Computed values

- NbTaC (11-20) (space group No. 156), 4.7 Å thick: PBEsol calculated energy band gap 0.0 eV
- NiFeSe4 (space group No. 12), 2D sheet, 2 monolayers: HSEsol calculated energy band gap 0.0 eV
- NbHfVC3 (11-20) (space group No. 156), 7.8 Å thick: HSE06 calculated energy band gap 0.0 eV
- BiAg3Se4 (space group No. 31), substitutional Cl impurity at the Se site (site 1 of 3), 1 out of 16: PBEsol substitution energy E_sub -1.2 eV
- ordered Ga0.4Al0.6N (100) (space group No. 12), 9.8 Å thick: r2SCAN+D3(BJ)-ATM ionisation energy 4.8 eV
- SnLi2K2Te4 (space group No. 42): PBEsol unit cell dimension a 12.17 Å, unit cell dimension b 12.26 Å, unit-cell parameter c 7.396 Å, ρ_calc 4.340 g/cm3, mean NN distance 2.934 Å, separation of the closest pair of atoms 2.746 Å
- Sr5O4 (space group I4/m), (100) surface, 8.2 Å film: HISS+SOC (remark: doubtful: the gap is so narrow that the bands may be crossed or inverted) calculated smallest valence-to-conduction band gap at the same k-point 0.808 eV
- Rb2PdF6 (space group Fm-3m), (111) surface, 14.8 Å film: HSE06 E_vac − E_CBM 3.9 eV
- AlCsTe2 (space group No. 140): PBEsol volume per atom 35 A^3/atom
- Ir2Yb (space group No. 227), neutral vacancy on the Ir sublattice, 24-atom host supercell, Yb-rich regime: PBEsol formation energy 0.9 eV
- InZnF5 (space group No. 15): HSE06 calculated maximum gap around the Fermi energy 5.601 eV, calculated HOMO-LUMO energy gap ΔEHL 5.601 eV
- CoRu4Mo (11-20) (space group No. 187), 4.0 Å thick: r2SCAN mean NN distance 2.481 Å, film thickness t from the outermost nuclear positions 2.596 Å, separation of the closest pair of atoms 2.315 Å
- Sn2TaSe6 (space group No. 12), 2D sheet, 1-layer-thick film: MS-PBEl DOS within ~0.2 eV of EF 0.178 states/eV per atom
- ruthenium monoboride (space group No. 187), substitutional Zn impurity at the Ru site, doped with 25% zinc: r2SCAN+D3(BJ) DOS within ~0.4 eV of EF 0.243 states/eV per atom
- UReB3 (space group P63/mmc), Zr substituting for U, 1 in 12: HSE03 DOS within ~0.4 eV of EF 0.369 states/eV per atom
- Sn4AuCo (101) (space group No. 123), 3.7 Å thick: r2SCAN mean NN distance 2.624 Å, film thickness t from the outermost nuclear positions 2.034 Å, separation of the closest pair of atoms 2.519 Å
- AuFe2Hf5 (space group No. 140), neutral vacancy on the Hf sublattice (14-fold site), calculated in a cell of 32 atoms: r2SCAN mean outward relaxation of the nearest neighbours around the defect -0.040 Å, maximum atomic displacement in the host lattice 0.142 Å
- Rh3Cr (11-20) (space group No. 187), 8.0 Å thick: r2SCAN mean NN distance 2.445 Å, film thickness t from the outermost nuclear positions 6.524 Å, separation of the closest pair of atoms 2.290 Å
- CaF2-type nickel disilicide, substitutional Na impurity at the Ni site, 1 out of 8: HSE06 DOS within ~0.4 eV of EF 0.196 states/eV per atom
- Cu2ZnGeTe4 (space group I-42m), In substituting for Ge, 1 in 4: r2SCAN substitution energy E_sub -0.9 eV
- Sc3LaAs4Te4 (space group No. 6): WC (remark: doubtful: it includes the strain energy of another functional's geometry) ΔE_mix vs. Pnma ScAsTe and Pnma LaAsTe 25.95 meV atom⁻¹
- AlPt2 (space group No. 62), substitutional Pd impurity at the Pt site (site 2 of 2), doped with 12.5% palladium: WC DOS within ~0.4 eV of EF 0.360 states/eV per atom
- PbSiGe16C2 (space group Pm): OFR2 (remark: doubtful: it includes the strain energy of another functional's geometry) ΔE_mix vs. R3m SiGe8C and R3m PbGe8C 6.516 meV atom⁻¹
- Pt3V (space group No. 11): HSE06 (remark: doubtful: it includes the strain energy of another functional's geometry) heat of formation -0.5 eV/atom [experiment: Pt3V (I4/mmm): formation enthalpy -110 kJ/mol (direct synthesis calorimetry at 1473 K)]